Computed values

cubic Si15C12N4 (I-43m, no. 217)
functional: r2SCAN
volume: 10.4 Å³/atom

orthorhombic ReTaHf4Te4 (Cmmm, no. 65)
functional: r²SCAN+rVV10
calculated band gap: 0.00 eV

rhombohedral In3SeS3 (R3m, no. 160)
functional: PBEsol
magnetic moment: 0.00 μB/atom

NaCa2Y2AsS4 (C2/m)
functional: r²SCAN+rVV10
calculated least direct gap: 1.04 eV

cubic Cs2MnAlC6N6 (Fm-3m, no. 225)
functional: r²SCAN+rVV10
volume: 15.8 Å³/atom

tetragonal zinc silicon arsenide (P-4m2, no. 115)
functional: HSE06
magnetic moment: 0.00 μB/atom

rhombohedral zinc cyanamide (R-3m, no. 166)
functional: r²SCAN+rVV10
bulk modulus: 129 GPa

monoclinic ZrTe2Br5 (C2/m, no. 12)
functional: HSE06 with spin-orbit coupling where it matters, averaged at 300 K
mean hole mass in HSE06: 2.03 mₑ

hexagonal vanadium monoxide (P63/mmc, no. 194), temperature: 300, grain: 2
functional: Boltzmann equation in r²SCAN
remark: without scattering by spins
mean lattice thermal conductivity at 300 K by the Boltzmann equation in r2SCAN: 61.80 W/(m K)
lattice thermal conductivity in its worst direction at 300 K by the Boltzmann equation in r2SCAN: 61.26 W/(m K)
ratio of the best direction's lattice thermal conductivity to the worst's at 300 K by the Boltzmann equation in r2SCAN: 1.03
mean lattice thermal conductivity in grains of 2 nm at 300 K by the Boltzmann equation in r2SCAN: 3.04 W/(m K)

tetragonal Ga2In2Tl2Te9 (P-4, no. 81), (100) face
functional: r2SCAN
surface energy: 0.17 J/m2

orthorhombic ZnRh2 (Immm, no. 71)
functional: r²SCAN, from the Fermi surface
mean plasma frequency: 4.82 eV

trigonal Sr2SF2 (P-3m1, no. 164)
functional: PBE0
formation energy: -3.38 eV/atom

monoclinic HfCu2Te3 (C2/m, no. 12), temperature: 600, bands: hse06, carriers: holes, doping: 19
functional: strained cells' levels (r²SCAN, without spin-orbit coupling)
holes' deformation potential: 2.8 eV

rhombohedral TiZrN2 (R-3m, no. 166), spin-orbit: if heavy
functional: r2SCAN
phonon-limited resistivity at 300 K along the best direction in r2SCAN, with any correction for spin-orbit coupling: 18.59 μΩ cm
ratio of the highest to the lowest resistivity by direction in r2SCAN, with any correction for spin-orbit coupling: 1.06
phonon-limited resistivity at 77 K by Ziman's formula: 1.76 μΩ cm
rise of the phonon-limited resistivity with temperature at 300 K in r2SCAN, with any correction for spin-orbit coupling: 0.422 % per K
Drude lifetime of the electrons at 300 K in r2SCAN, with any correction for spin-orbit coupling: 4.6 fs
plasma energy in r2SCAN, with any correction for spin-orbit coupling: 7.46 eV

rhombohedral BiSb3Te6 (R-3m, no. 166)
functional: HSE06
calculated least direct gap: 0.52 eV
experimental value: BiSb3Te6 (alloy, R-3m): band gap = 0.17 eV (FTIR absorption edge)

La4Ga6O15 (Ima2)
functional: HSE06
calculated least direct gap: 4.73 eV

cubic NiCoTaTi (F-43m, no. 216)
functional: r2SCAN
mean linear thermal expansion at 300 K in the full quasi-harmonic approximation by r2SCAN: 5.7 10⁻⁶/K
share of the positive part of the expansion at 300 K that modes with a negative Grüneisen parameter cancel, by r2SCAN: 14 %
estimated high-temperature thermal pressure coefficient by r2SCAN: 3.19 MPa/K

trigonal Cd5MgCa2BaAsP5 (P3m1, no. 156)
functional: r²SCAN, averaged at 300 K, over all directions
mean hole mass: 0.58 mₑ

orthorhombic TaCrY2O7 (Imma, no. 74)
functional: r²SCAN+U
remark: the magnetic order is undecided
largest atomic moment: 2.47 μB
magnetisation: 0.26 T
lead of parallel spins over the best other order: -1 meV per magnetic atom

Ag3Sn2Si3P6 (I-43m), temperature: 600, bands: hse06, carriers: holes, doping: 19
functional: strained cells' levels (r²SCAN, without spin-orbit coupling)
holes' deformation potential: 3.7 eV

Ni9O14 (R3)
functional: r²SCAN+U
remark: without scattering by electrons or spins; metallic, and in good metals electrons carry most of the heat; the lattice part leaves out scattering by electrons, so may be too high
lattice thermal conductivity along a at 300 K by the Boltzmann equation in r2SCAN+U: 16.51 W/(m K)
lattice thermal conductivity along b at 300 K by the Boltzmann equation in r2SCAN+U: 16.51 W/(m K)
lattice thermal conductivity along c at 300 K by the Boltzmann equation in r2SCAN+U: 13.96 W/(m K)
lattice thermal conductivity in its best direction at 300 K by the Boltzmann equation in r2SCAN+U: 16.51 W/(m K)
mean lattice thermal conductivity with one isotope of each element at 300 K by the Boltzmann equation in r2SCAN+U: 15.87 W/(m K)

trigonal WSiP3 (P3m1, no. 156)
functional: rev-vdW-DF2
formation energy: -0.29 eV/atom

rhombohedral Sb3AsO6 (R-3m, no. 166), (01-15) face
functional: r²SCAN+rVV10
surface energy: 0.29 J/m2

orthorhombic Cu2TlCsO2 (Pmmn, no. 59), temperature: 300
functional: HSE06
lattice thermal conductivity along c at 300 K by the Boltzmann equation in HSE06: 0.30 W/(m K)

tetragonal TaHgO3 (P-4n2, no. 118)
functional: HSE06
calculated band gap: 4.48 eV

Mn4GaS5 (I4/m)
functional: r2SCAN
shear modulus: 45 GPa
Young's modulus: 114 GPa

TlIn2S4 (I-4)
functional: r²SCAN, from the Fermi surface
mean plasma frequency: 1.88 eV

tetragonal Zr2O3S (P4/nmm, no. 129)
functional: r2SCAN
volume: 12.4 Å³/atom

InSnGeAs (R3m)
functional: r²SCAN+rVV10
magnetic moment: 0.00 μB/atom

hexagonal YHSe (P-6m2, no. 187), temperature: 300, grain: 20
functional: HSE06
lattice thermal conductivity in its best direction at 300 K by the Boltzmann equation in HSE06: 29.82 W/(m K)
mean lattice thermal conductivity with one isotope of each element at 300 K by the Boltzmann equation in HSE06: 32.69 W/(m K)
share of the heat-carrying phonons' scattering that is by four-phonon collisions at 300 K by the Boltzmann equation in HSE06: 12.1 %
free path beyond which half of the heat is carried at 300 K by the Boltzmann equation in HSE06: 55.6 nm
lattice thermal conductivity along a at 300 K by the Boltzmann equation in HSE06: 24.79 W/(m K)
lattice thermal conductivity along b at 300 K by the Boltzmann equation in HSE06: 24.79 W/(m K)

tetragonal Al2Ge7Se (I-4m2, no. 119), (112) face
functional: r²SCAN+rVV10
surface energy: 1.07 J/m2

Mg2Re2Te5 (R-3)
functional: r2SCAN
magnetic moment: 0.00 μB/atom